Simulation summary

According to EAM (force field), Fe2NiPd [Cmmm] has a bulk modulus B of 149 GPa.

At the PBEsol level, CsCdInBr₂Cl₄ [C2, monoclinic] shows a volume per atom of 34.6 Å³ per atom.

According to PBEsol, LaCuPdAu [Pmmm, orthorhombic] has a computed E_gap of 0.00 eV.

According to HSE06, Si₄C₃Ge [I4̄2m, tetragonal] has a computed E_gap of 0.85 eV.

At the HSE06 level, SrCa2In2As4 [C2/m] shows a computed E_gap of 0.97 eV.

At the LDA level, TiRuIrAl [F4̄3m, cubic] (remark: without LO-TO splitting) shows a highest-frequency Γ mode without LO–TO splitting of 334 1/cm.

According to optB88-vdW, AgGeTaO₅ [C2/c, monoclinic] (remark: doubtful: it includes the strain energy of another functional's geometry) has a formation energy per atom of -2.09 eV atom⁻¹.

At the r²SCAN level, lanthanum aluminium oxide (LaAlO₃) [Imma, orthorhombic] shows a volume per atom of 10.9 Å³ per atom. As measured, LaAlO3 (Pm-3m) has a volume of 11.11 Å³/atom (diffraction).

According to r²SCAN, Ba₂CdB₂O₆ [C2/m, monoclinic] (+3% uniaxial strain along [010], other dimensions held) (remark: without LO-TO splitting) has a highest-frequency Γ mode without LO–TO splitting of 1212 1/cm.

At the PBEsol level, lanthanum yttriate (LaYO₃) [Imma, orthorhombic] shows a volume per atom of 15.1 Å³ per atom.

According to r²SCAN, SrAg₂PbS₄ [I4̄2m, tetragonal] (+1.5% uniaxial strain along [100], other dimensions held) (remark: without LO-TO splitting) has a highest-frequency Γ mode without LO–TO splitting of 288 1/cm.

At the HSE06 level, chalcopyrite CuInSe2 [I-42d] (-0.8% uniaxial strain along [110]) shows a computed smallest direct gap of 0.748 eV. Experiment gives unstrained CuInSe2 (chalcopyrite, I-42d) a band gap of 1.04 eV.

At the rVV10 level, MoSeTe [P6₃mc, hexagonal] shows an elastic modulus C44 of 16.13 GPa and a Poisson's ratio (Voigt–Reuss–Hill average) of 0.234.

At the LDA level, boron monoselenide (BSe) [R3̄m, rhombohedral] shows a softest optical mode frequency at q = 0 (negative if unstable) of 128.3 1/cm.

At the PET-OMAD-S (machine-learned potential) level, ZrTi₄VN₆ [P3m1, trigonal] shows a Hill shear modulus of 148.4 GPa, an aggregate Young's modulus Y (VRH) of 376.2 GPa, an elastic modulus C11 of 456.0 GPa, an elastic modulus C12 of 158.1 GPa, an elastic modulus C13 of 198.8 GPa and an elastic modulus C33 of 405.7 GPa.

At the PET-MAD-S 1.6 (machine-learned potential) level, BaMg2InGa [I4mm] shows a formation energy per atom of -0.40 eV atom⁻¹.

According to PET-OMat-S (machine-learned potential), SnGe2N4 [Imma] (+1.5% biaxial strain in the (010) plane) has a volume per atom of 11.7 Å³ per atom.

At the mBEEF level, CdRh2Al [Fm-3m] shows a volume per atom of 14.6 Å³ per atom.

According to Stillinger-Weber (force field), Cd₃Hg₂SeTe₄ [R3m, rhombohedral] has a Hill shear modulus of 18.99 GPa, an aggregate Young's modulus Y (VRH) of 49.89 GPa, an elastic modulus C11 of 72.04 GPa, an elastic modulus C12 of 31.84 GPa, an elastic modulus C13 of 29.44 GPa and an elastic modulus C33 of 75.14 GPa.

According to PBEsol+D3, CaMgGe [F4̄3m, cubic] has a Poisson's ratio (Voigt–Reuss–Hill average) of 0.220, a polycrystalline longitudinal sound velocity of 5.353 km/s, an aggregate shear-wave velocity V_S of 3.208 km/s and a Debye temperature from elastic wave velocities of 363.0 K.

According to PBEsol+DMFT, Mo2STe3 [P-3m1] (-1% biaxial strain in the (0001) plane) has a largest persistent d-electron local moment in the paramagnet of 0.076 μ_B and a max. instantaneous d moment of 1.776 μ_B.

At the PBEsol level, CdSn₄Se₅ [I4/m, tetragonal] shows a Hill shear modulus of 25.39 GPa, an aggregate Young's modulus Y (VRH) of 66.09 GPa, a Poisson's ratio (Voigt–Reuss–Hill average) of 0.302, a polycrystalline longitudinal sound velocity of 3.747 km/s, an aggregate shear-wave velocity V_S of 1.997 km/s and a Debye temperature from elastic wave velocities of 225.3 K.

At the PBEsol level, Sc2YN3 [P-3m1] shows a computed E_gap of 0.00 eV.

According to PET-MAD-S 1.6 (machine-learned potential), NaCaLaF₆ [P3, trigonal] has a softest optical mode frequency at q = 0 (negative if unstable) of 99.06 1/cm.